Simulation summary

compound, symmetry, system, theory, calculated band gap [eV], measured
ordered AlSe0.5S0.5, Pmn21, at 2 GPa, HSE06@PBE, 2.5, -
barium cuprate (BaCuO2), Cmcm, -, TPSS, 0.0, -
SiSSe, P3m1, -, PBE+D3(BJ), 0.6, -
InScO3, R3c, -, WC, 2.8, -
VSn2S3Se3, P3m1, -1.2% uniaxial strain along [1-100], PBE+D3(BJ), 0.0, -
PbPSe3, -, "sheet, on the lattice of PbPTe3", HSE06@PBE, 1.7, -
Mn3Cu3ZnAl5, P4mm, -, SCAN, 0.0, -
polar orthorhombic zirconium dioxide, -, -, GGA-PBE, 3.9, ZrO2 (P21/c): band gap = 5.5 eV
WZrSSe3, P3m1, on the lattice of WMoSSe3, r²SCAN+rVV10, 0.0, -
osmium trioxide (OsO3), Pm-3m, -, HSEsol, 0.0, -
Cd2InGaO5, P63/mmc, -, HSE06@PBE, 1.6, -
Y2C2IBr, -, "sheet, +2% uniaxial strain along a shortest lattice vector", GGA-PBEsol, 0.0, -
anti-Ruddlesden-Popper Sr4P2O, I4/mmm, "+4.5% biaxial strain in the (001) plane, other dimensions held", HSE06@PBE, 1.9, -
BaPI, Cc, -, GGA-PBE, 0.2, -
Al4Zr2C5, R-3m, -, TPSS, 0.0, -
ordered InP0.5As0.5, I-42d, +2.4% biaxial strain in the (100) plane, GGA-PBEsol, 0.0, -
hexagonal Mg2Ni, -, at 20 GPa, LDA, 0.0, -
WSb2, Pnnm, -, LAK, 0.0, -
cadmium metastannate (CdSnO3), Cm, -, GGA-PBEsol, 0.2, CdSnO3 (Pnma): optical gap = 3.0 eV (at an unstated temperature)
indium(I) iodide (InI), -, "atomically thin sheet, +0.8% biaxial strain in its plane", HSEsol, 2.5, -
Si2GeN4, P1, -0.5% uniaxial strain along [010], HSE06@PBE, 5.3, -
Sb4S2TeSeI4, Pm, +2.4% shear strain between [010] and [100], PBE+D4, 1.1, -
Sb2SeTe2, -, "atomically thin sheet, +1.5% biaxial strain in its plane", PBE+D3, 0.7, -
cadmium iodide (CdI2), R-3m, -, PBE+D3(BJ), 2.0, CdI2 (phase not stated): band gap = 3.1 eV (bulk)